Task: estimate the r2SCAN meta-GGA result for LaPd4In2Sn (R-3m).
Answer: mean atomic volume 20.4 Å^3/atom

Task: estimate the r2SCAN meta-GGA result for ZrNiAl2 (Pnma).
Answer: mean atomic volume 15.7 Å^3/atom

Q: What does r2SCAN+U give for 4H-BaMnO3 (P63/mmc, no. 194)?
A: The mean atomic volume is 12.7 Å^3/atom.
In experiments on BaMnO3 (R-3m), the volume is 12.93 Å³/atom (diffraction).

Task: estimate the r2SCAN meta-GGA result for Rb2IrO2F4 (C2/m).
Answer: mean atomic volume 16.4 Å^3/atom

Task: estimate the r2SCAN meta-GGA result for CaMg2Pt2 (I4/mmm).
Answer: mean atomic volume 20.5 Å^3/atom

Task: estimate the r2SCAN meta-GGA result for Ca2Mg2Cu3 (C2/m, no. 12).
Answer: mean atomic volume 21.8 Å^3/atom

Task: estimate the r2SCAN+U result for MgMnFeO4 (P4122, no. 91).
Answer: mean atomic volume 10.5 Å^3/atom

Task: estimate the r2SCAN meta-GGA result for PdPt14Zn (Amm2, no. 38).
Answer: mean atomic volume 15.2 Å^3/atom

Task: estimate the r2SCAN+rVV10 result for TaHS (P-3m1).
Answer: mean atomic volume 13.5 Å^3/atom

Q: What does r2SCAN+rVV10 give for TlCaAsI6 (P312, no. 149)?
A: The mean atomic volume is 41.5 Å^3/atom.

Q: What does r2SCAN+rVV10 give for CsRbTlCl3 (P21/m, no. 11)?
A: The mean atomic volume is 36.0 Å^3/atom.

Q: What does r2SCAN meta-GGA give for NiCu2Zn (P4/mmm, no. 123)?
A: The mean atomic volume is 11.5 Å^3/atom.
In experiments on it, the volume is 12.01 Å³/atom (diffraction).